Computed values

Calculations on PtTh3Te2 [C2/m] with DFT-HSE06 yield a calculated band gap of 0.00 eV.
Calculations on AgZn2InTe4 [I-42m] with DD-r2SCANH with spin-orbit coupling yield a calculated band gap of 1.36 eV.
With DFT-HSE06, we obtain for Cu2HgSiSe2S2 [C2] a calculated band gap of 1.20 eV.
With DFT-HSE06, we obtain for ScInO3 [P63cm] a calculated band gap of 3.51 eV.
Calculations on wurtz-stannite Cu2MgSiS4 with r2SCANh yield a calculated band gap of 2.97 eV. In experiments on it, the band gap is 3.2 eV (orthorhombic).
With r2SCAN+rVV10, we obtain for monoclinic Na2MgZr(PO4)2(SO4) [Cc, No. 9] a calculated band gap of 4.53 eV.
With DD-RSH-CAM with spin-orbit coupling, we obtain for delafossite copper(I) gallium oxide a calculated band gap of 3.14 eV. Experiment gives it a band gap of 2.55 eV (powder, optical absorption).
Calculations on tetragonal Hg4TeSeS2 [I-42m, No. 121] with r2SCAN+rVV10 yield a calculated band gap of 0.00 eV.
With DD-r2SCANH with spin-orbit coupling, we obtain for Mg2SnSiN4 [I-42m] a calculated band gap of 3.31 eV.
Calculations on double perovskite LiPr2OsO6 with DFT-HSE06 (remark: 4f levels left out) yield a calculated band gap of 2.41 eV.
Calculations on monoclinic BaPbAl4O8 [Pm, No. 6] with DFT-HSE06 yield a calculated band gap of 5.59 eV.
With DFT-r2SCAN, we obtain for monoclinic MnAu3Al [P2_1/m, No. 11] a calculated band gap of 0.00 eV.